With PBEsol+SOC, we obtain for Zr2TiTe6 (R-3) an electronic DOS in a window of about ±0.4 eV centered on the Fermi energy of 0.480 states/eV per atom.
Calculations on Nb₆C₂ON₃ (Cm, no. 8) (+1.2% biaxial strain in the (001) plane) with HSE06 yield an electronic DOS in a window of about ±0.4 eV centered on the Fermi energy of 0.118 states/eV per atom, a strain energy per atom of 5.877 meV atom⁻¹ and a mean in-plane stress (negative in compression) of 6.783 GPa.
With HSE06, we obtain for CaAg₃Ga₂ (Cmmm, no. 65) an electronic DOS in a window of about ±0.4 eV centered on the Fermi energy of 0.298 states/eV per atom.
Calculations on LaNiON (Pmmm, no. 47) with r²SCAN yield an electronic DOS in a window of about ±0.4 eV centered on the Fermi energy of 0.490 states/eV per atom, an ω_max(Γ) of the simulation cell of 651.3 cm-1 and a ΔE_mix vs. P4/mmm LaNiO₂ and P4/mmm LaNiN₂ of -25.43 meV atom⁻¹.
Calculations on Al₅B₂P₂Sb₅ (R3m, no. 160) (on the lattice of Al5B2P2As5) with mBEEF yield an electronic DOS in a window of about ±0.4 eV centered on the Fermi energy of 0.091 states/eV per atom.
Calculations on Zr4Ag4Al3Ga (Imm2) with PBEsol (remark: doubtful: it relaxed to a cell whose proportions differ from the given one's by over 8%) yield an electronic DOS in a window of about ±0.4 eV centered on the Fermi energy of 0.658 states/eV per atom, an ω_max(Γ) of the simulation cell of 319.6 cm-1 and a ΔE_mix vs. P-6m2 ZrAgAl and P-6m2 ZrAgGa of -0.379 meV atom⁻¹.
Calculations on Nb2Se3Te (P-6m2) with r2SCAN+D3(BJ) yield an electronic DOS in a window of about ±0.4 eV centered on the Fermi energy of 0.772 states/eV per atom, a VRH shear modulus G of 17.27 GPa, an E_Hill of 45.30 GPa, a C11 of 106.1 GPa, a C12 of 42.58 GPa and a C13 of 16.51 GPa.
Calculations on ZrTiGeSi₃ (C2, no. 5) with HSE06 yield an electronic DOS in a window of about ±0.4 eV centered on the Fermi energy of 0.277 states/eV per atom and an ω_max(Γ) of the simulation cell of 404.1 cm-1.
Calculations on Sc₆Au₄AlIn (I4/mmm, no. 139) with HSE06 yield an electronic DOS in a window of about ±0.4 eV centered on the Fermi energy of 0.454 states/eV per atom.
With HSE06, we obtain for Ga (R-3m, no. 166) an electronic DOS in a window of about ±0.4 eV centered on the Fermi energy of 0.195 states/eV per atom.
Calculations on YLu₃B₄ (Cm, no. 8) with WC yield an electronic DOS in a window of about ±0.4 eV centered on the Fermi energy of 0.610 states/eV per atom.
With HSE06, we obtain for Ti₂CuAg₃ (P-6m2, no. 187) an electronic DOS in a window of about ±0.4 eV centered on the Fermi energy of 0.610 states/eV per atom, a VRH shear modulus G of 40.27 GPa, an E_Hill of 108.4 GPa, an ω_max(Γ) of the simulation cell of 229.9 cm-1, a ΔE_mix vs. P6/mmm TiCu₂ and P6/mmm TiAg₂ of 28.86 meV atom⁻¹ and a ν_H of 0.346.
Calculations on Ti₂RuZn (P4/mmm, no. 123) with r2SCAN+rVV10 yield an electronic DOS in a window of about ±0.4 eV centered on the Fermi energy of 0.486 states/eV per atom.
With LDA, we obtain for ZrMoS₄ (Pmmn, no. 59) (+3.6% uniaxial strain along [100], other dimensions held) an electronic DOS in a window of about ±0.4 eV centered on the Fermi energy of 0.630 states/eV per atom.
Calculations on Hf8Rh2AgAu (I4/mmm) with r2SCAN-L yield an electronic DOS in a window of about ±0.4 eV centered on the Fermi energy of 0.609 states/eV per atom.
With mBEEF, we obtain for HgBi₂ (P-3m1, no. 164) an electronic DOS in a window of about ±0.4 eV centered on the Fermi energy of 0.324 states/eV per atom.
Calculations on HfPt₄Se₉Te (P3m1, no. 156) (+2.4% biaxial strain in the (0001) plane, other dimensions held) with r2SCAN+D3(BJ) yield an electronic DOS in a window of about ±0.4 eV centered on the Fermi energy of 0.221 states/eV per atom, a strain energy per atom of 15.57 meV atom⁻¹ and a mean in-plane stress (negative in compression) of 4.341 GPa.
Calculations on antiperovskite La₃AlC with PBEsol yield an electronic DOS in a window of about ±0.4 eV centered on the Fermi energy of 0.817 states/eV per atom and an ω_max(Γ) of the simulation cell of 391.5 cm-1.
With LDA, we obtain for orthorhombic PdSn an electronic DOS in a window of about ±0.4 eV centered on the Fermi energy of 0.276 states/eV per atom.
Calculations on MgLaY (I4mm, no. 107) (+3.38% shear strain between [110] and [001]) with OFR2 yield an electronic DOS in a window of about ±0.4 eV centered on the Fermi energy of 1.242 states/eV per atom.
Calculations on Ta3MoRu4Au4 (Imm2) with r2SCAN+SOC yield an electronic DOS in a window of about ±0.4 eV centered on the Fermi energy of 0.550 states/eV per atom.
With AM05, we obtain for MoRu₂Si (P4/mmm, no. 123) an electronic DOS in a window of about ±0.4 eV centered on the Fermi energy of 0.607 states/eV per atom.
With PBEsol, we obtain for Cd₂Sn₄Se₅Te (P3m1, no. 156) an electronic DOS in a window of about ±0.4 eV centered on the Fermi energy of 0.138 states/eV per atom.
Calculations on Fe₂CoNi (F222, no. 22) with TASK yield an electronic DOS in a window of about ±0.4 eV centered on the Fermi energy of 0.682 states/eV per atom, a spin polarization ratio near the Fermi energy of -66.29 % and a maximum local spin moment of 2.965 μB.
With HSEsol, we obtain for W₂Nb₂GeSi₇ (P4mm, no. 99) an electronic DOS in a window of about ±0.4 eV centered on the Fermi energy of 0.197 states/eV per atom.
With r²SCAN, we obtain for TaVNi₆ (Cmmm, no. 65) an electronic DOS in a window of about ±0.4 eV centered on the Fermi energy of 0.620 states/eV per atom, an ω_max(Γ) of the simulation cell of 284.2 cm-1 and a ΔE_mix vs. I4/mmm TaNi₃ and I4/mmm VNi₃ of 12.82 meV atom⁻¹.
With HSE06, we obtain for CrCo₃ (Pm-3m, no. 221) (on the lattice of CrPd3) an electronic DOS in a window of about ±0.4 eV centered on the Fermi energy of 0.384 states/eV per atom, a spin polarization ratio near the Fermi energy of -40.83 % and a maximum local spin moment of 4.098 μB.
Calculations on Zr₈Ni₃Ge (P422, no. 89) with PBEsol yield an electronic DOS in a window of about ±0.4 eV centered on the Fermi energy of 1.200 states/eV per atom, a VRH shear modulus G of 19.29 GPa, an E_Hill of 55.09 GPa, a C11 of 177.1 GPa, a C12 of 113.1 GPa and a C13 of 106.4 GPa.
Calculations on CoWMo6 (C2/m) with r2SCAN+rVV10 (remark: not the ground state) yield an electronic DOS in a window of about ±0.4 eV centered on the Fermi energy of 0.637 states/eV per atom, a spin polarization ratio near the Fermi energy of -0.16 % and a maximum local spin moment of 1.890 μB.
Calculations on Y₂ScPt₆Pd₃ (C2/m, no. 12) (-1.5% biaxial strain in the (010) plane) with SOGGA11 yield an electronic DOS in a window of about ±0.4 eV centered on the Fermi energy of 0.689 states/eV per atom, a strain energy per atom of 7.160 meV atom⁻¹ and a mean in-plane stress (negative in compression) of -4.412 GPa.
Calculations on ordered In₁.₅Al₀.₅P (Ibam, no. 72) (on the lattice of Na3AlP2) with r2SCAN+SOC yield an electronic DOS in a window of about ±0.4 eV centered on the Fermi energy of 0.347 states/eV per atom.
As measured, MgV2O4 (Fd-3m) has an ordered moment of 0.47 μB (for V, the component along c, at a low temperature, by neutron diffraction, on a single crystal). Calculations on spinel MgV₂O₄ (Fd-3m, no. 227) (+1.6% uniaxial strain along [001], other dimensions held) with PBEsol+SOC (remark: not the ground state) yield an electronic DOS in a window of about ±0.4 eV centered on the Fermi energy of 0.648 states/eV per atom, a maximum local spin moment of 1.765 μB and a magnitude of the largest atomic orbital magnetic moment of 0.040 μB.